{"formula": "lead zirconate", "sg": "Pnma, orthorhombic", "xc": "DFT (PBEsol)", "remark": "doubtful: it includes the strain energy of another functional's geometry", "energy difference ΔE with respect to the Pm-3m phase [meV per atom]": -39.06}
{"formula": "ordered Ga0.5Al1.5O3", "sg": "R3, rhombohedral", "xc": "DFT (r2SCAN)", "m_e* [m_0]": 0.39}
{"formula": "Be2MnV2O6", "sg": "Pnnm", "xc": "PBE+U", "formation energy per atom [eV per atom]": -2.59}
{"formula": "RuCo3Si8", "sg": "R-3m, rhombohedral", "xc": "DFT (PBE)", "formation energy per atom [eV per atom]": -0.42}
{"formula": "yttrium nitride", "sg": "P63/mmc, hexagonal", "case": "started as NiAs type", "xc": "B3LYP", "calculated smallest valence-to-conduction band gap at the same k-point [eV]": 1.761, "expt.": "YN (Fm-3m): smallest direct gap 1.45 eV (powder, optical absorption edge)"}
{"formula": "Zr2N", "sg": "P42/mnm", "xc": "PET-OMat-S (machine-learned potential)", "V/N [Å³ per atom]": 16.2}
{"formula": "6R-TaSe2", "sg": "R3m", "case": "started as R3m (form 2)", "xc": "PBE+D3(BJ)", "mass per unit volume [g/cc]": 8.958, "mean nearest-neighbour distance [Å]": 2.593, "lattice parameter a [Å]": 3.433, "c [Å]": 36.92, "shortest interatomic distance involving Ta [Å]": 2.591, "expt.": "a = 3.455 Å (6R); TaSe2 (2H, P63/mmc): density 8.669 g/cm³"}
{"formula": "SnSSe", "sg": "Cc, monoclinic", "case": "+1.6% uniaxial strain along [010]", "xc": "DFT (r2SCAN)", "m_e* [m_0]": 0.33}
{"formula": "cobalt(II) bromide", "case": "nanosheet, +1.5% biaxial strain in its plane", "xc": "DFT (PBEsol)", "ionization potential [eV]": 5.81}
{"formula": "BiGaTe2H2", "sg": "Pmm2", "xc": "DFT (r2SCAN)", "remark": "doubtful: it includes the strain energy of another functional's geometry", "formation energy per atom [eV per atom]": 0.21}
{"formula": "ordered Mg0.75Zn0.25O", "sg": "P3m1, trigonal", "case": "-1.5% biaxial strain in the (11-20) plane", "xc": "PBE+D4", "calculated band gap [eV]": 2.23}
{"formula": "cadmium telluride", "case": "on the lattice of HgTe", "xc": "CHGNet 0.3.0+D3(BJ) (machine-learned potential)", "remark": "without LO-TO splitting", "highest phonon wavenumber at q = 0 (without LO–TO splitting) [cm-1]": 122, "expt.": "unstrained CdTe (F-43m): highest zone-centre phonon 141 cm⁻¹ (Raman scattering)"}
{"formula": "SnCdO2", "sg": "P4mm, tetragonal", "xc": "DFT (LDA)", "formation energy per atom [eV per atom]": -1.06}
{"formula": "RuNbN2", "sg": "P3m1, trigonal", "case": "at 6 GPa", "xc": "DFT (PBE)", "DOS near E_F (about ±0.2 eV) [states/eV per atom]": 0.385, "average Fermi velocity [10⁵ m/s]": 5.348}
{"formula": "ordered Zr0.5Ti0.5C", "sg": "P4/mmm, tetragonal", "xc": "DFT (PBE)", "mass per unit volume [g/cc]": 5.791, "mean nearest-neighbour distance [Å]": 2.263, "lattice parameter a [Å]": 3.215, "c [Å]": 4.526, "mean bond length between the Zr site and its 6 nearest neighbours [Å]": 2.270}
{"formula": "dipotassium disulfide", "sg": "P63/mmc, hexagonal", "xc": "DFT (PBEsol)", "mass per unit volume [g/cc]": 2.021, "mean nearest-neighbour distance [Å]": 2.670, "lattice parameter a [Å]": 5.023, "c [Å]": 10.70, "mean bond length between the K site and its 6 nearest neighbours [Å]": 3.203, "expt.": "KS (P-62m): density 1.97 g/cm³"}
{"formula": "L11 NiCu", "xc": "PET-OMat-S (machine-learned potential)", "energy difference ΔE with respect to the P4/mmm phase [meV per atom]": -31.19}
{"formula": "MnRu3", "sg": "P4/mmm, tetragonal", "xc": "PET-OMat-S (machine-learned potential)", "V/N [Å³ per atom]": 13.2}
{"formula": "delafossite CuYO2", "sg": "R-3m, rhombohedral", "xc": "DFT (PBE)", "V/N [Å³ per atom]": 15.7}
{"formula": "BaSrTiSnO6", "sg": "Pmmm, orthorhombic", "case": "at 7.5 GPa", "xc": "DFT (PBE)", "remark": "without LO-TO splitting", "highest phonon wavenumber at q = 0 (without LO–TO splitting) [cm-1]": 782}
{"formula": "InVTe4", "sg": "P2/m, monoclinic", "xc": "DFT (LDA)", "DOS near E_F (about ±0.2 eV) [states/eV per atom]": 0.788, "largest local magnetic moment (spin contribution) [Bohr magnetons]": 0.000}
{"formula": "MnFePt3Ni3", "sg": "P-4m2, tetragonal", "case": "-1.5% biaxial strain in the (001) plane", "xc": "DFT (PBE)", "ε_⊥ (normal to the (001) plane) [%]": 1.644}
{"formula": "ordered InP0.5Sb0.5", "sg": "C222, orthorhombic", "xc": "DFT (r2SCAN)", "remark": "doubtful: it includes the strain energy of another functional's geometry", "formation energy per atom [eV per atom]": 0.07}
{"formula": "CaHfAu2Sn4", "sg": "P4/mmm, tetragonal", "xc": "rev-vdW-DF2", "frequency of the lowest Γ-point optical mode (negative values denote imaginary frequencies) [cm-1]": 32.05}
{"formula": "HfMoN2", "sg": "P-6m2, hexagonal", "xc": "PET-MAD-S 1.6 (machine-learned potential)", "V/N [Å³ per atom]": 10.6}
{"formula": "calcium hydride chloride", "sg": "P63/mmc, hexagonal", "xc": "WC", "calculated band gap [eV]": 3.58}
{"formula": "SnGe2SiO8", "sg": "Pmmm", "xc": "MACE-MPA-0 (machine-learned potential)", "Voigt–Reuss–Hill shear modulus [GPa]": 121.7, "aggregate Young's modulus Y (VRH) [GPa]": 306.2, "highest zone-center phonon frequency of the computed cell [cm-1]": 830.5, "E − E(Imm2 ordering) [meV per atom]": 11.71, "ν (Hill average)": 0.258, "longitudinal sound velocity v_l (polycrystalline) [km s⁻¹]": 8.014}
{"formula": "PtPd2NiSi4", "sg": "Pm, monoclinic", "case": "+0.75% biaxial strain in the (001) plane", "xc": "DFT (PBEsol)", "V/N [Å³ per atom]": 14.1}
{"formula": "ordered Hf0.5Zr0.5BiBr", "case": "nanosheet", "xc": "LDA (VWN)", "calculated band gap [eV]": 0.00}
{"formula": "In5N2P3", "sg": "Imm2", "case": "-2.25% uniaxial strain along [100], other dimensions held", "xc": "MACE-MPA-0 (machine-learned potential)", "E_strain [meV per atom]": 4.130, "uniaxial stress (tension positive) [GPa]": -2.739}
{"formula": "ordered Ge0.75Si0.25", "sg": "R3m, rhombohedral", "case": "-1% biaxial strain in the (10-10) plane", "xc": "DFT (PBE)", "frequency of the lowest Γ-point optical mode (negative values denote imaginary frequencies) [cm-1]": 65.28}
{"formula": "vacancy-ordered double perovskite rubidium hexachlorotellurate", "sg": "Fm-3m, cubic", "case": "-3.6% biaxial strain in the (001) plane", "xc": "GW (G₀W₀@PBE)", "calculated band gap [eV]": 4.15, "expt.": "unstrained Rb2TeCl6 (Fm-3m): optical gap 2.38 eV (300 K, diffuse reflectance)"}